{"compound": "AlGaInN₃", "space_group": "Cm, #8", "method": "DFT-r2SCAN", "average volume per atom [Å^3/atom]": 12.3}
{"compound": "Pb7Se5Te2", "space_group": "R-3m", "method": "DFT-PBEsol", "remark": "doubtful", "m_h* (harmonic average over directions) [mₑ]": 0.110}
{"compound": "CuRuLaB₂", "space_group": "I4̄m2, #119", "method": "DFT-r2SCAN", "DOS near E_F (about ±0.2 eV) [states/eV per atom]": 0.428, "Drude plasma energy ħω_p averaged over directions [eV]": 4.060, "ab-plane unscreened plasma frequency [eV]": 3.648, "Drude plasma energy ħω_p along the c axis [eV]": 4.779, "orientationally averaged ρλ figure of merit [10⁻¹⁶ Ω m²]": 15.04, "ρ_0λ within the basal plane [10⁻¹⁶ Ω m²]": 19.10}
{"compound": "PtRuW₂", "space_group": "Pmmm, #47", "method": "MACE-MPA-0 (machine-learned potential)", "frequency of the lowest Γ-point optical mode (negative values denote imaginary frequencies) [cm^-1]": 86.59}
{"compound": "manganese ditelluride (MnTe₂)", "space_group": "P3̄m1, #164", "system": "in the VTe₂ lattice", "experiment": "unstrained MnTe2 (pyrite, Pa-3): ordered moment = 5 μB (for Mn)", "method": "rVV10", "DOS near E_F (about ±0.2 eV) [states/eV per atom]": 0.675, "mean Fermi velocity ⟨v_F⟩ [10⁵ m/s]": 3.894, "spin polarization near E_F [%]": -4.76, "largest single-site spin moment (m_max) [μ_B]": 3.022}
{"compound": "Ca₂CN₂I₂", "space_group": "C2/m, #12", "method": "vdW-DF-C09", "frequency of the lowest Γ-point optical mode (negative values denote imaginary frequencies) [cm^-1]": 54.32}
{"compound": "FeW₅", "space_group": "P4/mmm, #123", "method": "MACE-MPA-0 (machine-learned potential)", "frequency of the lowest Γ-point optical mode (negative values denote imaginary frequencies) [cm^-1]": 73.19}
{"compound": "MoSnS₄", "space_group": "Amm2, #38", "method": "r2SCAN+D3(BJ)", "DOS near E_F (about ±0.2 eV) [states/eV per atom]": 0.309}
{"compound": "SnZnRb₂Te₄", "space_group": "I4̄2m, #121", "system": "in the Rb₂ZnGeTe₄ lattice", "method": "DFT-HSE06", "average nearest-neighbour interatomic distance [angstrom]": 2.929, "⟨d⟩ from the Sn site to its 4 NNs [angstrom]": 2.757}
{"compound": "ZrHf₃C", "space_group": "Pm3̄m, #221", "method": "DFT (LDA)", "formation enthalpy [eV atom⁻¹]": -0.29}
{"compound": "SrAuLiSi2", "space_group": "I-4m2", "method": "DFT-r2SCAN", "average volume per atom [Å^3/atom]": 19.4}
{"compound": "SnPtSr", "space_group": "P4/nmm, #129", "experiment": "SnPtSr (Pnma): volume = 23.97 Å³/atom (diffraction)", "method": "DFT (LDA)", "average volume per atom [Å^3/atom]": 25.4}
{"compound": "zinc telluride (ZnTe)", "space_group": "P6₄22, #181", "experiment": "ZnTe (F-43m): volume = 28.08 Å³/atom (diffraction)", "method": "bond-order (force field)", "remark": "doubtful: it relaxed to a cell whose proportions differ from the given one's by over 8%", "average volume per atom [Å^3/atom]": 24.6}
{"compound": "Cu₂YLaSi₂", "space_group": "P3̄m1, #164", "method": "DFT-r2SCAN", "unit-cell edge length a [angstrom]": 4.164, "c [angstrom]": 7.981, "density ρ [g/cc]": 5.697, "average nearest-neighbour interatomic distance [angstrom]": 2.640}
{"compound": "Hf₃SSe₃Te₂", "space_group": "P3m1, #156", "method": "rVV10", "second-order elastic constant C33 [GPa]": 41.25, "second-order elastic constant C44 [GPa]": 10.83, "Poisson's ratio (Voigt–Reuss–Hill average)": 0.242}
{"compound": "RhNiF₆", "space_group": "R3̄, #148", "method": "MS0", "largest single-site spin moment (m_max) [μ_B]": 1.794}
{"compound": "ordered Hf₀.₂₅Zr₀.₅Ti₀.₂₅O₂", "space_group": "Pm, #6", "system": "under 1.5 GPa", "method": "DFT-PBEsol", "frequency of the lowest Γ-point optical mode (negative values denote imaginary frequencies) [cm^-1]": -45.12, "average ε_∞": 3.412, "direction-averaged n(0)": 1.847}
{"compound": "Tl3AsO4", "space_group": "P63", "method": "DFT-PBEsol", "formation enthalpy [eV atom⁻¹]": -1.06}
{"compound": "Mo₃S₅Te", "space_group": "Cm, #8", "method": "mBEEF", "remark": "doubtful: it includes the strain energy of another functional's geometry", "formation enthalpy [eV atom⁻¹]": -0.71}
{"compound": "K₂CsAs", "space_group": "Fm3̄m, #225", "method": "PBEsol+D3", "calculated minimum direct energy gap [eV]": 1.048}
{"compound": "MoTaSi", "space_group": "Fmmm, #69", "method": "DFT-PBEsol", "formation enthalpy [eV atom⁻¹]": -0.46}
{"compound": "ordered Mg₀.₇₅Zn₀.₂₅Se₀.₂₅Te₀.₇₅", "space_group": "Cm, #8", "system": "+1.5% equibiaxial strain in (100)", "method": "DFT-r2SCAN", "average volume per atom [Å^3/atom]": 31.2}
{"compound": "ZnK₂S₂", "space_group": "Ibam, #72", "method": "DFT-HSE06", "average volume per atom [Å^3/atom]": 26.6}
{"compound": "MgRu2Al3", "space_group": "P4/mmm", "method": "PET-OMAD-S (machine-learned potential)", "frequency of the lowest Γ-point optical mode (negative values denote imaginary frequencies) [cm^-1]": 111.1}
{"compound": "ZrVB4", "space_group": "Immm", "method": "DFT-PBEsol", "formation enthalpy [eV atom⁻¹]": -0.84}
{"compound": "ordered RbBaAs₀.₅Sb₀.₅", "space_group": "P4mm, #99", "method": "DFT-HSE06", "average volume per atom [Å^3/atom]": 47.9}
{"compound": "InGaAl2N3P", "space_group": "Pm", "method": "DFT-HSE06", "formation enthalpy [eV atom⁻¹]": -0.45}
{"compound": "ZnRh₂Cu", "space_group": "I4̄m2, #119", "system": "in the IrRh₂Zn lattice", "method": "HISS", "total magnetic moment per atom [Bohr magnetons per atom]": 0.35}
{"compound": "In₃AlBa", "space_group": "I4mm, #107", "system": "in the BaMgIn₃ lattice", "method": "r2SCAN+rVV10", "DOS near E_F (about ±0.2 eV) [states/eV per atom]": 0.290}
{"compound": "SnZnRhRu", "space_group": "F4̄3m, #216", "method": "HISS", "remark": "without LO-TO splitting", "highest optical phonon frequency at Γ [cm^-1]": 219}
{"compound": "Al₃CuWNb", "space_group": "R3m, #160", "method": "DFT-PBEsol", "frequency of the lowest Γ-point optical mode (negative values denote imaginary frequencies) [cm^-1]": 120.9}
{"compound": "GaHg₂AgTe₄", "space_group": "I4̄2m, #121", "method": "DFT-PBEsol", "formation enthalpy [eV atom⁻¹]": -0.18}